Calculated properties

La₄Mn₃FeSi₄ [Pmm2, no. 25], biaxially strained by +3% in the (001) plane, cell otherwise fixed; DFT-PBEsol; magnetic moment 0.4 μB per atom
fcc Fe [Fm-3m]; r²SCAN+rVV10 (remark: not the ground state); magnetic moment 2.8 μB per atom; vs experiment: Fe (fcc, Fm-3m): saturation moment per atom 2.5 μB (film, metastable fcc, epitaxial, high-spin, lattice constant 3.65 A)
rock-salt CrN [Fm-3m]; DFT-PBE (remark: not the ground state); magnetic moment 1.3 μB per atom
LuFe₆Ge₃Si₃ [P6̄m2, no. 187], (0001)-layered antiferromagnetic order; DFT-r2SCAN; magnetic moment 0.0 μB per atom
K₂Mn₂O₃ [P2₁/c, no. 14], under biaxial strain of -0.75% in the (100) plane; DFT-PBE; magnetic moment 1.4 μB per atom
Mn3SnC [Pm-3m], +2% biaxial strain in the (001) plane, other dimensions held; DFT-PBE; magnetic moment 0.7 μB per atom; vs experiment: unstrained Mn3SnC (cubic antiperovskite, Pm-3m): saturation moment per atom 0.234 μB (powder, 5 K, SQUID magnetization)
Mg₇Ti [P6̄m2, no. 187], under biaxial strain of -0.75% in the (0001) plane; AM05; magnetic moment 0.2 μB per atom
CoHfF₆ [Fm3̄m, no. 225]; DFT-HSE06; magnetic moment 0.4 μB per atom
HfNbVTiO8 [Pmmm]; DFT-HSE06; magnetic moment 0.2 μB per atom
MnTi₂O₄ [Fd3̄m, no. 227], +0.5% [110] uniaxial strain; BLYP; magnetic moment 0.5 μB per atom
Ba₂SrCr₃O₉ [P1, no. 1]; PBE+U; magnetic moment 0.4 μB per atom
MnVAsPb [P3m1, no. 156]; DFT-PBEsol; magnetic moment 0.7 μB per atom
TiVFe₂ [P4/mmm, no. 123]; LAK (remark: doubtful); magnetic moment 0.3 μB per atom
V₃Mn₃Ga₂N₂ [P4̄m2, no. 115], under biaxial strain of -1.5% in the (110) plane; vdW-DF-cx; magnetic moment 0.4 μB per atom
Li2MnF6 [P-31c], spins alternating (0001) planes; DFT-PBE; magnetic moment 0.0 μB per atom
RhCo [P6̄m2, no. 187], under biaxial strain of +1% in the (0001) plane; MS2; magnetic moment 1.4 μB per atom